Mn6Ni2CN in P4/mmm was studied in PET-OMat-S (machine-learned potential), where its mean atomic volume equals 11.4 Å3/atom.
MgZrO₃ in Cm, no. 8 (-3.6% (001) biaxial strain) was studied in rigid-ion Morse (force field), where its mean atomic volume equals 11.7 Å3/atom.
Within PBEsol, rock salt ZrN (at a pressure of 2 GPa) is found to have a mean atomic volume of 11.6 Å3/atom. When ZrN (Fm-3m) at ambient pressure is measured, the volume is 11.99 Å³/atom (diffraction).
Within rev-vdW-DF2, Bi₂CoAlO₆ in Pmm2, no. 25 (remark: not the ground state) is found to have a mean atomic volume of 12.7 Å3/atom.
Within PBE, Ni2RuGe in Fm-3m is found to have a mean atomic volume of 12.5 Å3/atom.
Within PBE, ZnSnO₂ in Pm, no. 6 is found to have a mean atomic volume of 15.6 Å3/atom.
SiSe₂ in P3₁21, no. 152 (-0.5% (0001) biaxial strain) was studied in PET-OMat-S+D3(BJ) (machine-learned potential), where its mean atomic volume equals 24.3 Å3/atom. As measured, unstrained SiSe2 (Ibam) has a volume of 28.28 Å³/atom (diffraction).
Within PBEsol, ordered Zn₀.₅Cd₀.₅SnO₃ in R3, no. 146 is found to have a mean atomic volume of 12.1 Å3/atom.
LiZnAlF₆ in P3̄1c, no. 163 was studied in PBE, where its mean atomic volume equals 10.5 Å3/atom.
Within PBE, rhombohedral GeSe is found to have a mean atomic volume of 23.7 Å3/atom. In experiments on GeSe (Pnma), the volume is 22.57 Å³/atom (diffraction).
CuAu-ordered GaP₀.₅As₀.₅ (+1% (100) biaxial strain) was studied in LDA, where its mean atomic volume equals 21.2 Å3/atom.
Gd₂TiN₃ in Immm, no. 71 was studied in SevenNet-0 (machine-learned potential), where its mean atomic volume equals 13.3 Å3/atom.
Within MACE-MPA-0+D3(BJ) (machine-learned potential), In₃Ga₄As₃Sb₄ in R3m, no. 160 (+1.5% [0001] uniaxial strain) is found to have a mean atomic volume of 28.9 Å3/atom.
Cs₂TlBiBr₆ in Fm3̄m, no. 225 was studied in PBE, where its mean atomic volume equals 44.2 Å3/atom.
Sn₂Si₂CGe₃ in Amm2, no. 38 (+0.5% [010] uniaxial strain) was studied in SevenNet-l3i5 (machine-learned potential) (remark: doubtful: it relaxed to a cell whose proportions differ from the given one's by over 8%), where its mean atomic volume equals 22.1 Å3/atom.
LiCoF₄ in P2₁/c, no. 14 was studied in SevenNet-l3i5 (machine-learned potential), where its mean atomic volume equals 11.3 Å3/atom. As measured, it has a volume of 10.61 Å³/atom (diffraction).
Au₄InBi in R3, no. 146 was studied in PET-OMat-S+D3(BJ) (machine-learned potential), where its mean atomic volume equals 20.4 Å3/atom.
Within CHGNet 0.3.0+D3(BJ) (machine-learned potential), Ba₂CaWS₆ in I4/m, no. 87 is found to have a mean atomic volume of 24.3 Å3/atom.
Li2CoNiO4 in P-3m1 was studied in SevenNet-0 (machine-learned potential), where its mean atomic volume equals 8.8 Å3/atom.
Within PET-OMat-S (machine-learned potential), ordered Sn₁.₅Ge₀.₅C in P6₃mc, no. 186 (-1.5% (0001) biaxial strain) is found to have a mean atomic volume of 20.2 Å3/atom.
ordered Ba₀.₅Sr₀.₅HfO₃ in Amm2, no. 38 was studied in RPBE (remark: doubtful), where its mean atomic volume equals 14.9 Å3/atom.
Within PET-OMat-S (machine-learned potential), ordered RuGe₀.₂₅Si₀.₇₅ in R3, no. 146 is found to have a mean atomic volume of 13.6 Å3/atom.
WAlN₂ in P6₃/mmc, no. 194 was studied in PET-MAD-S 1.6 (machine-learned potential), where its mean atomic volume equals 9.3 Å3/atom.
MoSeTe in P-6m2 (-4.5% biaxial strain in the (0001) plane) was studied in LDA, where its mean atomic volume equals 20.2 Å3/atom.
Co₂InSb in Fm3̄m, no. 225 (at a pressure of 4 GPa) was studied in r2SCAN, where its mean atomic volume equals 15.0 Å3/atom.
InAlSn4N2 in P-6m2 was studied in r2SCAN, where its mean atomic volume equals 20.4 Å3/atom.
Within PET-MAD-S 1.6 (machine-learned potential), B₁₂PbSn in P4/mmm, no. 123 is found to have a mean atomic volume of 10.4 Å3/atom.
VCoSi in F4̄3m, no. 216 (+2% [001] uniaxial strain) was studied in PET-OMat-S+D3(BJ) (machine-learned potential), where its mean atomic volume equals 13.0 Å3/atom. In the lab, unstrained VCoSi (Pnma) shows a volume of 12.23 Å³/atom (293 K, diffraction).
TeI2 in P42/mnm was studied in rev-vdW-DF2, where its mean atomic volume equals 47.2 Å3/atom.
Within EAM (force field), CoPtNi₆ in Fm3̄m, no. 225 is found to have a mean atomic volume of 11.1 Å3/atom.
ordered InP₀.₂₅Sb₀.₇₅ in P4̄m2, no. 115 was studied in WC, where its mean atomic volume equals 32.5 Å3/atom.
Within PBE, ordered ScIn₀.₅Ga₀.₅O₃ in P3̄m1, no. 164 is found to have a mean atomic volume of 12.6 Å3/atom.